{"formula": "L12 Cu₃Au", "sg": "Pm3̄m", "xc": "r2SCAN", "ΔHf [eV per atom]": -0.04, "measured": "formation enthalpy -29 kJ/mol (320 K)"}
{"formula": "NaTi2Cl6", "sg": "P-31m", "xc": "rev-vdW-DF2", "ΔHf [eV per atom]": -1.76}
{"formula": "monoclinic thallium oxyfluoride", "sg": "C2/c", "xc": "r2SCAN", "ΔHf [eV per atom]": -1.36}
{"formula": "trigonal Rb₃Er(PO₄)₂", "sg": "P3̄m1", "xc": "r2SCAN", "ΔHf [eV per atom]": -2.81}
{"formula": "tetragonal NaRu₂As₂", "sg": "I4/mmm", "xc": "r2SCAN", "ΔHf [eV per atom]": -0.42}
{"formula": "hexagonal YPtSi", "sg": "P6₃/mmc", "xc": "PBE", "ΔHf [eV per atom]": -1.16}
{"formula": "orthorhombic PrCuGa", "sg": "Imm2", "xc": "r2SCAN", "ΔHf [eV per atom]": -0.50}
{"formula": "hexagonal RbBaGdH₆", "sg": "P6̄", "xc": "r2SCAN", "ΔHf [eV per atom]": -0.55}
{"formula": "trigonal Rb₃NiPd₂F₉", "sg": "P3̄m1", "xc": "r2SCAN+U", "ΔHf [eV per atom]": -2.32}
{"formula": "monoclinic NaSr₄Sb₃O₁₂", "sg": "P2₁/c", "xc": "r2SCAN", "ΔHf [eV per atom]": -2.37}
{"formula": "tetragonal ThFe₂P₂", "sg": "P4/nmm", "xc": "r2SCAN", "ΔHf [eV per atom]": -0.80}
{"formula": "rhombohedral Th₂Ru₃Ga", "sg": "R3̄m", "xc": "r2SCAN", "ΔHf [eV per atom]": -0.49}